Within MS1, cubic Ba₂TiSnO₆ (Fm3̄m) (external pressure of 6 GPa) is found to have a calculated lowest direct bandgap of 3.587 eV.
monoclinic GaAlS₃ (Cc) was studied in r²SCAN, where its calculated lowest direct bandgap equals 2.769 eV.
HgZn4S4Se (Imm2) was studied in r²SCAN, where its calculated lowest direct bandgap equals 1.512 eV.
orthorhombic Mg₃SSe₂ (Immm) (external pressure of 5 GPa) was studied in HSE, where its calculated lowest direct bandgap equals 3.048 eV.
trigonal MgZn₅Te₆ (P3m1) was studied in GW (G₀W₀@PBEsol), where its calculated lowest direct bandgap equals 2.204 eV.
Within LC-ωPBE, rhombohedral MgZrN₂ (R3̄m) ((0001)-plane biaxial strain: -2%) is found to have a calculated lowest direct bandgap of 8.073 eV.
monoclinic PdGeS₄ (P2/m) (external pressure of 2 GPa) was studied in HSE, where its calculated lowest direct bandgap equals 1.429 eV.
In experiments on Ga3AlN4 (alloy, P63mc), the band gap is 3.95 eV (film, 106 nm, 300 K, spectroscopic ellipsometry). Ga3AlN4 (I-42m) was studied in DD-RSH-CAM, where its calculated lowest direct bandgap equals 4.085 eV.